Simulation summary

SiO2 (space group P6422) was studied in SevenNet-l3i5 (machine-learned potential), where its volume equals 14.0 Å³ per atom. Measurements on SiO2 (P6422) find a volume of 13.23 Å³/atom (diffraction).
The (100) face of ordered In₀.₆Al₀.₄As₀.₄Sb₀.₆ (space group Imm2) (8.9 Å film) was studied in rev-vdW-DF2, where its electron affinity χ equals 4.01 eV.
Within PBEsol, the (100) face of ordered In₀.₈Ga₀.₂P (space group Imm2) (8.2 Å film) is found to have an electron affinity χ of 4.03 eV.
Mg2Cd2SeTe3 (space group Pmmm) was studied in PBE, where its D(E) averaged from about 0.4 eV below to about 0.4 eV above E_F equals 0.173 states/eV per atom.
The (112̄0) face of CuAgBr₂ (space group R3m) (4.1 Å film) was studied in PBE+D3(BJ), where its electron affinity χ equals 3.59 eV.
Within MACE-MPA-0 (machine-learned potential), Ti₅CN₄ (space group I4/m) is found to have a G_Hill of 196.2 GPa, a VRH Young's modulus of 474.9 GPa, a single-crystal elastic constant C11 of 551.0 GPa, a single-crystal elastic constant C12 of 141.6 GPa, a single-crystal elastic constant C13 of 121.7 GPa and a single-crystal elastic constant C33 of 588.5 GPa. Experiment gives Ti5CN4 (alloy, Fm-3m) a Young's modulus of 451 GPa (298 K, sound velocity).
Within PBE, a sheet of SnGeTe3Se is found to have a formation enthalpy of -0.01 eV per atom.
A freestanding sheet of 1T-platinum diselenide (2 layers) was studied in PBE+D3(BJ), where its energy of cleavage equals 0.72 J/m².
Within r2SCAN+rVV10, the (0001) face of CrSi2-type tantalum digermanide (11.2 Å film) (remark: doubtful: it includes the strain energy of another functional's geometry) is found to have a specific surface energy of 2.11 J/m².
Within WC, W_Ti (site 3 of 3) in HfTi₅N₆ (space group P2/m) (20% W) is found to have a D(E) averaged from about 0.4 eV below to about 0.4 eV above E_F of 0.387 states/eV per atom.
Within MS2, a sheet of 1T-SnSe2 (space group P-3m1) (4 layers) is found to have an effective mass of electrons of 0.32 m₀.
Within HSE06@PBE, the (010) surface of MgZnO2 (space group Pmc21) (11.2 Å film) is found to have a calculated band gap of 3.51 eV. Measurements on MgZnO2 (alloy, P63mc) find a band gap of 4.5 eV (film).